DFT results

Calculations on Zn8AsP7Se8S16 (Cm) with r2SCAN+D4 yield a bulk modulus of 32 GPa.

Calculations on the BiScO4(100) surface (I41md) with r2SCAN meta-GGA (remark: may be polar) yield a surface energy of 1.24 J m⁻².

With r2SCAN+rVV10, we obtain for Ca2Zn3Ge (P-6m2) a heat of formation of -0.42 eV/atom.

With r2SCAN meta-GGA, we obtain for the CoNiSi2(001) surface (P21/m) (ISPIN = 1) an E_vac − EF of 4.63 eV.

Calculations on TaVC (P3m1) with r2SCAN meta-GGA yield a heat of formation of -0.58 eV/atom.

Calculations on Nb2ReMn3 (P63/mmc) with r2SCAN meta-GGA yield a net spin moment of 0.00 μB per atom.

With r2SCAN meta-GGA, we obtain for YRhGa3Ge (I4mm) a net spin moment of 0.00 μB per atom.

Calculations on CuAl2-type FeGe2 with r2SCAN meta-GGA yield an elongation of the crystal's equilibrium form of 1, an equilibrium morphology flatness of 1.159, a weighted surface energy of the Wulff shape of 1.08 J m⁻² and a formation energy ΔEf for a 5 nm crystallite of 0.223 eV/atom.

Calculations on Mg6TiO8 (Fm-3m) with NEVPT2 yield a position of the ³T_2(³F) band of Ni²⁺ of 1.077 eV, an E(³T_1(F)) of Ni²⁺ of 1.83 eV and an E(³T_1(P)) of Ni²⁺ of 3.40 eV.

With r2SCAN+rVV10, we obtain for LaNiSb2 (P4/nmm) a density of 7.54 g/cm3, a ΔE vs. competing phases of 36 meV per atom, a crystal binding energy relative to isolated atoms of 4.54 eV/atom and a density of states at the Fermi energy of 0.65 per eV per atom.

With r2SCAN+rVV10, we obtain for Tl4P2O7 (P-3m1) a net spin moment of 0.00 μB per atom.

Calculations on zinc-blende BeSe (F-43m) with r2SCAN+rVV10 yield a m*_DOS,e of 0.81 m_e, a hole density-of-states effective mass of 1.88 m_e, a minimum CB to CB+1 separation ΔE_min around the CBM of 1.57 eV, a m*e along the lightest axis of 0.35 m_e, a heaviest principal electron mass of 0.35 m_e and an energy separation between the CBM and the opposite-spin conduction band edge of 0.00 eV.

With derived from HSE06, and from the study of a defect (r2SCAN+rVV10, against HSE06's band edges), we obtain for the C(As) defect in zircon-type ScAsO4 (I41/amd) a defect formation energy of ionised carbon at the valence band edge of 4.44 eV.

With r2SCAN meta-GGA, we obtain for the (112) surface of ZrSn4O10 (P-1) a surface energy of 1.21 J m⁻².

With r2SCAN meta-GGA, we obtain for MoRu (Cmmm) a bulk modulus of 294 GPa.

In experiments on MgSiN2 (Pna21), the smallest direct gap is 6.35 eV (film, optical transmittance). With HSE06 hybrid DFT, we obtain for chalcopyrite MgSiN2 a calculated Eg (direct) of 4.96 eV.